First-principles data

Within LDA (VWN), Sn₄SeTe₃ (P4/mmm) (fixed Pb₄SeTe₃ cell) is found to have a theoretical E_gap of 0.00 eV. Within HISS+SOC, intermetallic MoCu₂Ag (P4/mmm) (fixed MoPt₂Ag cell) is found to have a theoretical E_gap of 0.00 eV. Y₆SnGeC₂ (Fm3̄m) was studied in HISS, where its theoretical E_gap equals 0.00 eV. tetragonal scheelite BVO (+2% strain applied along the [001] axis) was studied in r2SCAN+D3(BJ), where its theoretical E_gap equals 2.44 eV. Ba₂ScAgO₄ (barium scandium silver oxide) (P4/mmm) was studied in HSE06, where its theoretical E_gap equals 3.22 eV. Within RS-DDH, ScGaN2 (P2/m) (+2.4% biaxial strain in the (100) plane, other dimensions held) is found to have a theoretical E_gap of 2.17 eV. Within AM05, intermetallic Ti₄TaRu₃Al₂ (P4mm) is found to have a theoretical E_gap of 0.00 eV. Within HSEsol, LiGaSeS (I2₁2₁2₁) (-1.5% (001) biaxial strain) is found to have a theoretical E_gap of 3.73 eV. Within evGW0@PBEsol, BeHg3S2Se2 (Fmm2) is found to have a theoretical E_gap of 0.75 eV. distrontium cuprate (Immm) was studied in WC, where its theoretical E_gap equals 0.00 eV. In the lab, it shows a band gap of 1.5 eV (single-chain cuprate). Within PBEsol, Cd₂GeSn₃Se₆ (C2/m) is found to have a theoretical E_gap of 0.00 eV. Within HSE06, beta-tin (I4₁/amd) (-1% (110) biaxial strain) is found to have a theoretical E_gap of 0.00 eV. As measured, unstrained Sn (I41/amd) has a band gap of 0 eV (a metal, no gap). intermetallic PtAu₄ (I4/m) (+1.5% (100) biaxial strain) was studied in r2SCAN, where its theoretical E_gap equals 0.00 eV. Within HSE06+D3(BJ), Al2Sn4O11 (P-1) is found to have a theoretical E_gap of 3.90 eV. RbTl₂TaO₄ (rubidium thallium tantalum oxide) (Cm) was studied in HSE06, where its theoretical E_gap equals 4.07 eV. Within HSE06, SnCd₅S₂Te₄ (Cm) (fixed SnGe₅S₂Te₄ cell) is found to have a theoretical E_gap of 0.00 eV.